Computed values

Be2Sn2PAs3 (C2), (001) biaxial strain, ε = +3%
functional: HSE06 hybrid DFT
calculated smallest direct gap: 1.528 eV
energy relative to the unstrained cell: 16.80 meV/atom
mean in-plane stress, positive in tension: 4.024 GPa

KCdSbCl6 (P312), (0001) biaxial strain, ε = -3%
functional: optPBE-vdW
calculated smallest direct gap: 3.425 eV

ScSb2Se2S2Br (C2/m), -2% [010] uniaxial strain
functional: DD-r2SCANH
calculated smallest direct gap: 2.224 eV

ScAgS2 (P-421m)
functional: RS-DDH
calculated smallest direct gap: 1.525 eV

SiZr2TiO8 (Cmm2)
functional: r2SCAN meta-GGA
calculated smallest direct gap: 2.601 eV

ZnGa2SiO6 (P-3m1)
functional: r2SCAN+D3(BJ)-ATM
calculated smallest direct gap: 1.334 eV

NaGaAs (C2/m), at 3 GPa
functional: HSE12
calculated smallest direct gap: 1.440 eV

ScAl5N6 (P3m1), +3% biaxial strain in the (0001) plane, other dimensions held
functional: r2SCANh
calculated smallest direct gap: 4.206 eV

Ge3TiO8 (P2/m), constrained to the Ge3SiO8 lattice
functional: HSE06 hybrid DFT
calculated smallest direct gap: 3.324 eV

CaTl2O2 (R-3m)
functional: HSE06+D3(BJ)
calculated smallest direct gap: 2.320 eV

GeS (germanium monosulfide) (R-3m)
functional: HSE06 hybrid DFT
calculated smallest direct gap: 0.780 eV
observed: GeS (Pnma): smallest direct gap = 1.7 eV (single crystal, 20 K, photoreflectance)

CdHg4Se5 (I-4)
functional: HSE06 hybrid DFT
calculated smallest direct gap: 0.174 eV

TiIrSb (F-43m), constrained to the TiIrBi lattice
functional: DSH
calculated smallest direct gap: 1.968 eV
observed: unstrained TiIrSb (F-43m): smallest direct gap = 2.4 eV (powder, diffuse reflectance)

alpha-LiFeO2-type lithium indium oxide
functional: DFT-LDA
calculated smallest direct gap: 2.839 eV

MgLiCuSnS4 (I-4), under biaxial strain of +3% in the (001) plane, other dimensions fixed
functional: HSE06 hybrid DFT
calculated smallest direct gap: 2.101 eV
energy relative to the unstrained cell: 13.41 meV/atom
mean in-plane stress, positive in tension: 3.135 GPa

ordered In0.5Al0.5N (Pmc21)
functional: HSE03
calculated smallest direct gap: 2.295 eV
observed: In0.5Al0.5N (alloy, wurtzite, P63mc): optical gap = 2.56 eV (film, sputtered on sapphire, degenerate n-type 10^20-10^21 cm-3, Burstein-Moss shifted)

Cd3Zn4Te7 (R3m)
functional: HSE06 hybrid DFT
calculated smallest direct gap: 1.681 eV

CsYTe2 (P63/mmc), on the lattice of CsLaTe2
functional: DD-r2SCANH
calculated smallest direct gap: 3.262 eV

Al3BP4 (P-4m2)
functional: optB86b-vdW
calculated smallest direct gap: 0.994 eV

KAg2RhF6 (R-3)
functional: sX-LDA
calculated smallest direct gap: 4.318 eV

KAuICl (R3m)
functional: WC
calculated smallest direct gap: 3.328 eV

Y4Se3SCl4 (Fmm2), shear strain of +2.25% between the [100] and [001] directions
functional: DSH
calculated smallest direct gap: 4.271 eV

Lu5ScWO12 (P1), on the lattice of YLu5WO12
functional: HSE12+SOC
calculated smallest direct gap: 4.937 eV

MgZnSe2 (R3m), -2.4% biaxial strain in the (0001) plane
functional: HSE06 hybrid DFT
calculated smallest direct gap: 2.807 eV

Hf3N4 (hafnium(IV) nitride) (C2/m)
functional: DD-r2SCANH
calculated smallest direct gap: 1.969 eV
observed: Hf3N4 (cubic Th3P4 type, I-43d): band gap = 1.8 eV (nearly direct; spectroscopy combined with theory, soft X-ray spectroscopy)

MgNa2SiSe4 (I-42m), constrained to the MgAg2SiSe4 lattice
functional: HSE06 hybrid DFT
calculated smallest direct gap: 3.133 eV

ordered Sc0.5Al0.5N (Cm), constrained to the GaAlN2 lattice
functional: HSE06 hybrid DFT
calculated smallest direct gap: 4.846 eV

AlP (aluminium phosphide) (P42/mnm), (100) biaxial strain, ε = +1.5%
functional: RS-DDH
calculated smallest direct gap: 2.436 eV
observed: unstrained AlP (F-43m): smallest direct gap = 3.6 eV (298 K, at zone centre)

NaLiIn2Te4 (I-4), +3% shear strain between [001] and [100]
functional: HISS
calculated smallest direct gap: 2.421 eV

t-hafnia, +2% [110] uniaxial strain
functional: DD-r2SCANH+SOC
calculated smallest direct gap: 7.091 eV
observed: unstrained HfO2 (phase not stated): smallest direct gap = 5.9 eV

dehydroxylated pyrophyllite (Al2Si4O11)
functional: evGW@r2SCAN
calculated smallest direct gap: 8.394 eV

InAl3PAs3 (Pmm2), -3% uniaxial strain along [010], other dimensions held
functional: HSE06 hybrid DFT
calculated smallest direct gap: 1.831 eV